Computed values

According to DFT-PBEsol, AuCu3-type ScIn3 (1 1 1) (Pm-3m) (t_film = 5.1 Å) has an E_vac − EF of 3.84 eV.

According to SCC-DFTB (tight binding), the (0001) surface of 4H-Ag (P63/mmc) (16.3 Å film) has a calculated electronic band gap of 0.00 eV. Experimentally, bulk Ag (Fm-3m) has a band gap of 0 eV (a metal, no gap).

At the DFT (LDA) level, orthorhombic MnP (Pnma) shows a total magnetic moment per atom of 0.72 μB/atom. In experiments on MnP (Pnma), the saturation moment per atom is 0.645 μB (MnP type, in a saturating field, ferromagnetic state; metamagnetic below 50 K).

At the DFT-PBEsol level, the neutral Cl vacancy (site 3 of 4) in Cs2SbCl6 (I4_1/amd) (36-atom simulation cell, with respect to the elemental phases) shows a formation energy E_f of 1.01 eV.

According to PET-OMAD-S (machine-learned potential), titanium palladium germanide (TiPdGe) (P-62m) has a volume of 15.2 Å^3/atom. In experiments on it, the volume is 15.52 Å³/atom (293 K, diffraction).

At the PBE+U level, PtCoO2 delafossite (11-20) (t_film = 4.2 Å) shows a density of states within about 0.2 eV of the Fermi energy of 0.522 states/eV per atom.

According to DFT-PBEsol, ordered Ga0.75Al0.25As (Pm) has a cell parameter a of 6.940 angstrom, a lattice parameter b of 4.015 angstrom and a cell length c of 13.21 angstrom.

At the DFT-PBEsol level, the (010) surface of SnGeS2 (Cm) (3.9 Å film) shows a ⟨dNN⟩ of 2.488 angstrom, a height difference between the highest and lowest nuclei in the film of 2.195 angstrom and a shortest interatomic distance of 2.429 angstrom.

At the DFT-PBEsol level, Li4In2GaAs (C2/m) shows a density of states within about 0.4 eV of the Fermi energy of 0.289 states/eV per atom.

At the DFT (LDA) level, a Lu atom occupying a Sc lattice site in C15 ScIr2 (Fd-3m) (1 out of 8) shows a density of states within about 0.4 eV of the Fermi energy of 0.795 states/eV per atom.

According to DFT-PBEsol, CuPt-type GaAs0.5Sb0.5 (11-20) (t_film = 6.3 Å) (remark: doubtful) has a density of states within about 0.2 eV of the Fermi energy of 0.070 states/eV per atom.

According to DFT-PBEsol, a Hg atom occupying a Ga lattice site (site 3 of 3) in ordered Al0.5Ga0.5As (Cm) (1 out of 9) has a cell parameter a of 14.98 angstrom, a lattice parameter b of 4.016 angstrom, a cell length c of 9.617 angstrom, an average distance from the dopant site to its 4 nearest neighbors of 2.593 angstrom and a relative variation of the volume per atom of 0.959 %.

According to PET-MAD-S 1.6 (machine-learned potential), ordered Ta0.25Nb0.75As0.75P0.25 (P1) has a Voigt–Reuss–Hill shear modulus of 91.22 GPa, a VRH Young's modulus of 229.8 GPa, a Γ-point frequency of the computational cell's topmost phonon branch of 340.9 cm^-1, an excess enthalpy over a mechanical mixture of C2 Nb4As3P and C2 Ta4As3P of 1.681 meV per atom, a polycrystalline Poisson's ratio ν (Hill average) of 0.259 and a longitudinal wave velocity of the polycrystalline aggregate of 5.689 km/s.

According to DFT-r2SCAN, CoSBr (Pmmn) (remark: doubtful: so small a gap may close between the k-points) has a calculated electronic band gap of 0.04 eV.

According to DFT-r2SCAN, a Ba atom occupying a La lattice site in tetragonal LaC2 (1 out of 8) (remark: doubtful: it includes the strain energy of another functional's geometry) has a ΔE_sub of 1.46 eV.

At the DFT-PBEsol level, ordered Cd0.75Hg0.25Se0.25Te0.75 (11-20) (R3m) (t_film = 6.8 Å) shows an ionization energy of 5.23 eV.